Compound & Space group & System & experiment & Functional & Remark & Result \\
\hline
YInSc2Te2 & P4mm & +1.6% biaxial strain in the (001) plane, other dimensions held & - & PBEsol & without LO-TO splitting & highest zone-center phonon 253 cm⁻¹ \\
TaW2MoN4 & Pmm2 & - & - & HSE06 & - & density of states within about 0.2 eV of the Fermi level 0.339 states/eV per atom \\
ordered Hg₀.₇₅Zn₀.₂₅S₀.₅Se₀.₅ & Cmm2, orthorhombic & - & - & HSE06 & - & volume 26.1 Å³ per atom \\
C2H6Zn & P21/c & at 1 GPa & - & DSH & - & calculated band gap 7.01 eV \\
barium platinum tungsten oxide BaPtWO₆ & P312, trigonal & - & - & r2SCAN & - & volume 15.4 Å³ per atom \\
Cu2TlAlS4 & I-42m & - & - & PBEsol & - & formation energy -0.54 eV per atom \\
ordered Mg₀.₅Zn₀.₅Pt₃ & Fm3̄m, cubic & - & - & SG4 & - & formation energy -0.43 eV per atom \\
BaAlGaSiSe₆ & P1, triclinic & - & - & PBEsol & doubtful & hole mass (harmonic mean over directions) 0.847 m_e \\
ordered Al₀.₅Ga₀.₅As₀.₅Sb₀.₅ & R3m, rhombohedral & - & - & OFR2 & - & volume 25.7 Å³ per atom \\
Sc2Ru3Sn & P-3m1 & - & - & PBEsol & - & lowest optical phonon at the zone centre (negative if imaginary) 125.4 cm⁻¹ \\
YOCl & R-3m & - & YOCl (P4/nmm): volume 16.75 Å³/atom (diffraction) & LDA & - & volume 18.0 Å³ per atom \\
rubidium vanadium fluoride Rb₂VF₄ & I4/mmm, tetragonal & - & - & PET-OMat-S (machine-learned potential) & - & volume 18.3 Å³ per atom \\
calcium magnesium arsenide CaMg₅As₄ & P3̄m1, trigonal & - & - & mBEEF & - & hole mass (harmonic mean over directions) 0.300 m_e \\
Cs₂NaAsBrCl₅ & I4mm, tetragonal & - & - & PBEsol & - & electron effective mass 0.50 electron masses \\
Cd3PBrI2 & Pm & +1.5% uniaxial strain along [010] & - & PBEsol & - & lowest optical phonon at the zone centre (negative if imaginary) 23.82 cm⁻¹; mean electronic relative permittivity 5.543; long-wavelength refractive index (mean over directions) 2.354 \\
ZrMo2O8 & C2/c & +1% uniaxial strain along [100] & unstrained ZrMo2O8 (C2/c): volume 13.00 Å³/atom (diffraction) & PBEsol & - & volume 12.9 Å³ per atom \\
hafnium titanium nitride Hf₃TiN & Pm3̄m, cubic & - & - & SevenNet-0 (machine-learned potential) & - & volume 18.1 Å³ per atom \\
Ti2BTe & R-3m & - & - & SOGGA & - & density of states within about 0.2 eV of the Fermi level 0.656 states/eV per atom; mean Fermi velocity 3.351 10⁵ m/s \\
Ru-Au compound RuAu & P3̄m1, trigonal & - & - & BEEF-vdW & - & resistivity times mean free path, ρλ (in the basal plane) 6.053 10⁻¹⁶ Ω m²; resistivity times mean free path, ρλ (along c) 22.92 10⁻¹⁶ Ω m² \\
Be₃Zn₂S₃Se₂ & R3m, rhombohedral & - & - & HSE06 & - & electron effective mass 0.38 electron masses \\
Mo-W-Al compound Mo₂WAl & P4/mmm, tetragonal & - & - & LDA & - & density of states within about 0.2 eV of the Fermi level 1.014 states/eV per atom; mean Fermi velocity 3.031 10⁵ m/s; shear modulus (Hill average) 75.72 GPa; Young's modulus (Hill average) 205.6 GPa; elastic constant C11 319.8 GPa; elastic constant C12 188.2 GPa \\
Nb-Rh-Al compound NbRh₂Al₃ & P4/mmm, tetragonal & +2% biaxial strain in the (001) plane & - & PBEsol & - & lowest optical phonon at the zone centre (negative if imaginary) 111.4 cm⁻¹ \\
lithium cadmium bismuth fluoride LiCdBiF₆ & P3, trigonal & - & - & LDA (VWN) & - & electron effective mass 1.11 electron masses \\
B2 RhAl & Pm-3m & +1% biaxial strain in the (111) plane & - & AM05+SOC & - & calculated band gap 0.00 eV \\